crystal & symmetry & case & theory & remark & result & observed \\
\hline
PbSb2O6-type SrSb$_{2}$O$_{6}$ & P-31m, No. 162 & (0001) biaxial strain, ε = -3.6% & DFT (LDA) & - & calculated direct gap E$_{g}$,dir 3.358 eV & - \\
cadmium antimonide (CdSb$_{2}$) & Pna2$_{1}$, No. 33 & - & AM05 & - & mean atomic volume 35.5 Å³/atom & - \\
rock-salt PbSe & Fm-3m, No. 225 & - & r2SCAN+rVV10 & - & mean atomic volume 29.0 Å³/atom & volume = 28.71 Å³/atom (diffraction) \\
Pb3SnO & Pm-3m & - & DFT-PBEsol & - & mean atomic volume 24.9 Å³/atom & - \\
BN & F-43m & -2.4% biaxial strain in the (001) plane, other dimensions held & HSEsol & - & calculated direct gap E$_{g}$,dir 10.60 eV & BN (hexagonal (layered), P63/mmc): smallest direct gap = 6.42 eV (film, 300 K, photocurrent excitation spectroscopy) \\
magnesium lutetium titanium oxide (MgLu$_{2}$TiO$_{6}$) & P4/mmm, No. 123 & - & DFT-r2SCAN & - & calculated direct gap E$_{g}$,dir 2.991 eV & - \\
SrY2CoO5 & Immm & spins alternating (110) planes & DFT-PBEsol & - & crystallographic density D$_{x}$ 5.750 g cm⁻³; mean nearest-neighbour distance 2.180 Å & - \\
Ti3AlC2 & P63/mmc & +3% uniaxial strain along [11-20] & DFT-PBE & - & mean atomic volume 13.0 Å³/atom & - \\
Au3CuSn4 & P2/m & -1.6% biaxial strain in the (010) plane & PW91 & - & calculated electronic band gap 0.00 eV & - \\
Mg$_{2}$HgSeTe$_{2}$ & I-4m2, No. 119 & - & PET-OMAD-S (machine-learned potential) & - & ΔE$_{f}$ -0.70 eV per atom & - \\
hafnium tungsten oxide (HfWO$_{5}$) & I4mm, No. 107 & - & CHGNet 0.3.0 (machine-learned potential) & - & lowest optical-branch frequency at the BZ center (negative for an imaginary mode) -148.9 cm-1 & - \\
LuInGa2O6 & R3 & - & WC & doubtful: it includes the strain energy of another functional's geometry & ΔE$_{f}$ -2.26 eV per atom & - \\
Ga3PAs2 & Cc & +2.25% biaxial strain in the (010) plane, other dimensions held & DFT-PBEsol & - & directional harmonic mean hole mass ⟨1/m$_{h}$*⟩⁻¹ 0.083 m_0; strain energy 11.44 meV atom⁻¹; average in-plane stress (tensile positive) 3.731 GPa & - \\
aluminum tantalum oxide (AlTaO$_{4}$) & Cmmm, No. 65 & - & DFT-PBEsol & - & ΔE relative to Pbcn 50.50 meV atom⁻¹ & - \\
tantalum aluminum carbide (Ta$_{3}$Al$_{3}$C$_{5}$) & P6$_{3}$/mmc, No. 194 & - & SevenNet-l3i5 (machine-learned potential) & - & lowest optical-branch frequency at the BZ center (negative for an imaginary mode) -141.1 cm-1 & - \\
PbZrNSb & P3m1, No. 156 & - & LAK & - & DOS near E$_{F}$ (about ±0.2 eV) 0.402 states/eV per atom; average electron speed at the Fermi level 8.557 10⁵ m/s & - \\
Zr$_{2}$SiN$_{4}$ & Pm, No. 6 & - & SevenNet-l3i5+D3(BJ) (machine-learned potential) & doubtful: it relaxed to a cell whose proportions differ from the given one's by over 8% & bulk modulus B$_{0}$ 85 GPa & - \\
hafnium cobalt nickel silicide (HfCoNiSi$_{2}$) & I-4m2, No. 119 & - & DFT-PBE & - & mean atomic volume 13.5 Å³/atom & - \\
sodium lithium oxide (NaLiO) & F-43m, No. 216 & - & HSE06@PBE & - & calculated direct gap E$_{g}$,dir 4.473 eV & - \\
lithium osmium calcium oxide (LiOsCa$_{2}$O$_{6}$) & Fm-3m, No. 225 & - & DFT-PBE & - & a-axis lattice constant 7.718 Å; crystallographic density D$_{x}$ 5.393 g cm⁻³; mean nearest-neighbour distance 2.060 Å; minimum first-shell coordination distance d$_{min}$ of Ca 2.729 Å; longest Ca–X distance (X = first-shell neighbor) 2.729 Å & - \\
ZrSiGe2 & P3m1 & - & PET-MAD-S 1.6 (machine-learned potential) & - & ΔE$_{f}$ 0.29 eV per atom & - \\
rock-salt LaP & - & (001) biaxial strain, ε = +1.5% & PBEsol+SOC & doubtful & DOS near E$_{F}$ (about ±0.2 eV) 0.104 states/eV per atom & - \\
Al$_6$Cu$_4$CoIr & P2/m & - & SevenNet-l3i5 (machine-learned potential) & - & lowest optical-branch frequency at the BZ center (negative for an imaginary mode) -65.88 cm-1 & - \\
hafnium zirconium selenide (Hf$_{2}$ZrSe$_{6}$) & P-3m1, No. 164 & (0001) biaxial strain, ε = +2.4% & PBE0 & - & calculated electronic band gap 1.56 eV & - \\